DFT results

Formula	Space group	observed	Method	Remark	Result
monoclinic ordered InP0.6As0.4	C2	InP0.6As0.4 (alloy, F-43m): band gap 0.93 eV (film, 4 K, photoluminescence)	DFT (LDA)	doubtful: the gap is so narrow that the bands may be crossed or inverted	theoretical Eg^dir 0.127 eV
rhombohedral AlGaNP	R3m	-	r2SCAN+SOC	-	cell volume per atom 15.3 Å3/atom
TaAgCu2	P4/mmm	-	PET-OMat-S (machine-learned potential)	-	bulk modulus B 138 GPa
monoclinic ordered Cs0.2K0.4Rb0.4F	C2/m	-	PBEsol+D3(BJ)	-	cell volume per atom 20.2 Å3/atom
rhombohedral Ge7STe6	R-3m	-	r2SCANh	-	theoretical bandgap energy 0.41 eV
tetragonal GaTiSc2	P4/mmm	-	PBEsol+DMFT	-	maximum dynamically screened moment of a d shell in the paramagnetic state 0.314 μB; maximum equal-time d-shell moment 1.709 μB; quasiparticle mass enhancement 1/Z 1.139
orthorhombic ordered In2S2Te0.5Se0.5	Imm2	-	AK13	-	electron effective mass 0.62 m_0
tetragonal Pt2HfB2	I4/mmm	-	DFT-r2SCAN	-	ΔHf -0.60 eV/atom